Computed values

- Cd$_{6}$Ru (Fm$\bar{3}$m, No. 225): optB88-vdW density of states within about 0.4 eV of the Fermi level 0.434 states/eV per atom
- AlCuZr (P31m, No. 157): HSE03+SOC density of states within about 0.4 eV of the Fermi level 0.367 states/eV per atom
- Ni$_{2}$MgCa$_{2}$ (P4/mbm, No. 127), neutral Ni vacancy, 30 atoms/cell: r2SCAN meta-GGA density of states within about 0.4 eV of the Fermi level 0.620 states/eV per atom
- MnV$_{3}$Zn$_{2}$O$_{8}$ (C2/m, No. 12), neutral O vacancy (site 3 of 3), 28 atoms/cell: DFT (PBEsol) density of states within about 0.4 eV of the Fermi level 0.533 states/eV per atom, spin polarisation near the Fermi level 0.86 %, net spin moment of the cell 3.779 μB, largest spin moment on one atom 3.438 μB
- IrLi$_{2}$I$_{6}$ (P$\bar{3}$1m, No. 162): DFT (PBEsol) density of states within about 0.4 eV of the Fermi level 0.746 states/eV per atom
- ZnNiYSi$_{2}$ (I$\bar{4}$m2, No. 119), neutral native Zn interstitial, 25 atoms/cell: mTASK density of states within about 0.4 eV of the Fermi level 0.192 states/eV per atom
- Heusler AlCo$_{2}$Ti: LDA (VWN) density of states within about 0.4 eV of the Fermi level 0.774 states/eV per atom, spin polarisation near the Fermi level 9.34 %, largest spin moment on one atom 0.224 μB [observed: ordered moment 0.35 μB (for Co)]
- Y6SiTe3S2 (C2/m), neutral Y vacancy (site 2 of 2), 36-atom cell: DFT (PBEsol) density of states within about 0.4 eV of the Fermi level 0.355 states/eV per atom
- Hf$_{4}$C$_{3}$O (Cmmm, No. 65), B dopant on a C site (site 1 of 2), site fraction 1/12: r2SCAN+D3(BJ)+SOC density of states within about 0.4 eV of the Fermi level 0.217 states/eV per atom
- Sn$_{6}$CuAu$_{7}$Pd$_{2}$ (Pm, No. 6): DFT (PBEsol) density of states within about 0.4 eV of the Fermi level 0.356 states/eV per atom, shear modulus (Hill average) 17.11 GPa, Young's modulus (Hill average) 48.45 GPa, Poisson's ratio (Hill average) 0.416
- K2WCl4Br2 (I4/m), Nb substituting for W, 1 in 4: r2SCAN meta-GGA (remark: doubtful: the cells may be in different spin or electronic states, so their differences needn't come from the stated change) density of states within about 0.4 eV of the Fermi level 0.788 states/eV per atom
- ZrYBa$_{2}$O$_{6}$ (C2/m, No. 12), Cl dopant on an O site (5-fold site), site fraction 1/18: AM05 density of states within about 0.4 eV of the Fermi level 0.756 states/eV per atom
- SrHg2InSb (C2/m): r2SCAN+rVV10 density of states within about 0.4 eV of the Fermi level 0.256 states/eV per atom
- Sc$_{4}$AsSb$_{2}$Bi (P2/m, No. 10), neutral Sb vacancy (site 2 of 2), 32 atoms/cell: r2SCAN meta-GGA density of states within about 0.4 eV of the Fermi level 0.240 states/eV per atom
- HfScN (P3m1, No. 156), neutral Sc vacancy, 27 atoms/cell: r2SCAN+SOC density of states within about 0.4 eV of the Fermi level 0.660 states/eV per atom
- ordered Sn$_{0.5}$Ge$_{0.5}$InP$_{2}$ (Fmm2, No. 42), neutral P vacancy (site 1 of 2), 32 atoms/cell: HSE06 hybrid DFT density of states within about 0.4 eV of the Fermi level 0.113 states/eV per atom